Simulation summary

compound & space group & system & experiment & method & remark & result \\
\hline
AlGaO$_{8}$Sb$_{2}$ & P2, #3 & - & - & HSE06 hybrid DFT & - & theoretical E$_{g}$ 3.70 eV \\
S$_{2}$Se$_{3}$Zn$_{5}$ & Imm2, #44 & - & ZnS0.4Se0.6 (alloy, F-43m): band gap = 2.83 eV (film, optical transmittance) & r2SCAN50 & - & theoretical E$_{g}$ 5.28 eV \\
La3AuS6 & P-1 & -3.6% biaxial strain in the (001) plane & - & HSE06 hybrid DFT & without LO-TO splitting & highest phonon wavenumber at q = 0 (without LO–TO splitting) 371 cm⁻¹ \\
AlRbS$_{2}$ & Ama2, #40 & - & - & SevenNet-0 (machine-learned potential) & - & ΔH$_{f}$ -1.30 eV atom⁻¹ \\
AlBN$_{2}$ & P3m1, #156 & - & - & HSE06+BSE & - & 589 nm refractive index with excitonic contributions included 2.323 \\
trigonal AgC$_{2}$N$_{3}$ & - & - & AgC2N3 (Pnma): volume = 14.53 Å³/atom (diffraction) & DFT (PBEsol) & doubtful: two programs disagree under PBEsol & volume per atom 14.5 Å³ per atom \\
BeS & P4$_{2}$/mnm, #136 & - & BeS (F-43m): formation enthalpy = -55.8 kcal/mol (298 K) & DFT (PBEsol) & - & ΔH$_{f}$ -1.05 eV atom⁻¹ \\
Be$_{4}$TiZr & Immm, #71 & - & - & PET-MAD-S 1.6 (machine-learned potential) & - & incompressibility 101 GPa \\